Calculated properties

Q: What does r²SCAN give for Ni2BiSb (P-6m2)?
A: The shear modulus is 49 GPa and the modulus of elasticity in tension is 128 GPa.

Task: estimate the r²SCAN result for NaPd7O12 (Im-3).
Answer: cell volume per atom 10.8 Å3/atom

Q: What does HSE06 give for TiSn2O4 (P42/mbc)?
A: The formation energy per atom is -2.06 eV per atom.

Q: What does r²SCAN give for K3Cu3Sb2 (R-3m)?
A: The mass per unit volume is 4.07 g cm⁻³, the formation energy with respect to competing phases is 67 meV/atom and the energy of cohesion is 2.71 eV per atom.

Q: What does r2SCAN+rVV10 give for V_Br⁰ in Ca2YAgAsBr5 (R-3m) (at the Br-rich extreme)?
A: The defect formation enthalpy ΔH_f is 4.13 eV.

Q: What does r²SCAN give for BaTi16N20 (R-3m)?
A: The cell volume per atom is 11.8 Å3/atom.

Q: What does PET-MAD give for a (01-12)-oriented surface of Mo6AsTe6Br (R-3)?
A: The MLIP molecular adsorption energy of H2 (MLIP-relaxed structures) is -0.40 eV.

Task: estimate the r²SCAN result for a (121)-oriented surface of yttrium scandate (Pnma).
Answer: γ_surf 1.35 J/m2

Task: estimate the r²SCAN result for TiTa3S6 (P6_322).
Answer: mass per unit volume 7.20 g cm⁻³, formation energy with respect to competing phases -36 meV/atom and energy of cohesion 6.04 eV per atom

Task: estimate the r2SCAN+U result for Ni5Cr2O8 (Immm).
Answer: largest atom-resolved magnetic moment 2.53 μ_B, μ_0M 0.16 T and energy gain of the FM state over the most stable alternative spin configuration -70.5 meV per magnetic atom

Task: estimate the r2SCAN+rVV10 result for CsBiO3 (Fd-3m).
Answer: mass per unit volume 7.19 g cm⁻³, formation energy with respect to competing phases 56 meV/atom and energy of cohesion 3.62 eV per atom

Q: What does r²SCAN give for BiAlSn6O16 (C2/m)?
A: The shear modulus is 96 GPa and the modulus of elasticity in tension is 248 GPa.

Q: What does r²SCAN give for tantalum dioxyfluoride (P4/mbm)?
A: The bulk modulus B_0 is 126 GPa.
As measured, TaO2F (Pm-3m) has a bulk modulus of 36 GPa.

Task: estimate the r2SCAN+rVV10 result for La2BeB7 (Pnma).
Answer: formation energy per atom -0.53 eV per atom

Q: What does HSE06 give for ordered NaBa1.5Ca2.5B3N6 (P2/m)?
A: The calculated bandgap is 3.39 eV.

Q: What does r2SCAN+rVV10 give for Al6CrO12 (R-3)?
A: The mass per unit volume is 4.09 g cm⁻³, the formation energy with respect to competing phases is 180 meV/atom and the energy of cohesion is 6.02 eV per atom.

Task: estimate the r²SCAN result for CaAcGe3 (Cmcm).
Answer: cell volume per atom 25.7 Å3/atom

Q: What does a fit to the RPA's screening (on r2SCAN's bands) give for Li3Cu2Al5S10 (Pna2_1)?
A: The inverse screening length μ is 1.24 Å⁻¹.

Task: estimate the r²SCAN result for Li2CaHf2N4 (R-3m).
Answer: shear modulus 134 GPa and modulus of elasticity in tension 316 GPa

Q: What does HSE06 give for Cd3In3As2PSe3 (Cm) (carriers: electrons)?
A: The min[E_CB2(k) − E_CB1(k)] for k near the CBM (HSE06, up to 5 eV) is 1.42 eV.

Q: What does r²SCAN give for B1 beryllium oxide?
A: The cell volume per atom is 5.9 Å3/atom.
In experiments on BeO (P63mc), the volume is 6.90 Å³/atom (diffraction).

Task: estimate the r2SCAN+rVV10 result for the (0001) surface of Cs2NaAs (P63/mmc).
Answer: γ_surf 0.14 J/m2

Task: estimate the r²SCAN result for a (401)-oriented surface of V2Ga5 (P4/mbm).
Answer: workfunction 4.57 eV

Task: estimate the a hybrid's calculation of manganese's light (HSE06 ΔSCF on r2SCAN+U's structure, scaled to measurement) result for MgInO(BO3) warwickite.
Answer: E_em(Mn²⁺) 1.89 eV

Q: What does HSE06+D3 give for Zn2TeSe (R3m)?
A: The calculated minimum direct band gap is 1.58 eV, the calculated band gap including spin-orbit coupling is 1.29 eV, the mass per unit volume is 5.64 g cm⁻³ and the formation energy with respect to competing phases is 30 meV/atom.
Measurements on ZnSe0.5Te0.5 (alloy, F-43m) find a band gap of 2.12 eV.

Task: estimate the the study of adsorption in HSE06 (starting from r2SCAN's structures) result for the (100) surface of ScHf6N8 (Fm-3m).
Answer: H adsorption energy (HSE06) -0.62 eV

Task: estimate the derived from a search for surface states (r2SCAN) result for MgZnAl2GeTe3 (P21).
Answer: surface-to-bulk band gap ratio (semilocal DFT) 96 %

Q: What does HSE06 give for Mg3Ru(SO4)4 (Cmcm)?
A: The net spin moment is 0.00 Bohr magnetons per atom.

Task: estimate the r²SCAN result for Hf4O5 (I4/m).
Answer: net spin moment 0.00 Bohr magnetons per atom

Task: estimate the r²SCAN result for CrCoB (Pnma).
Answer: net spin moment 0.00 Bohr magnetons per atom

Q: What does the RPA on the rivals' mixture (on r2SCAN's orbitals) give for LiRuAl2 (P4/mmm)?
A: The energy above the mixture of competing phases (RPA) is 41 meV/atom.

Task: estimate the r²SCAN result for Gd12CuIn3O24 (R-3).
Answer: formation energy per atom -3.18 eV per atom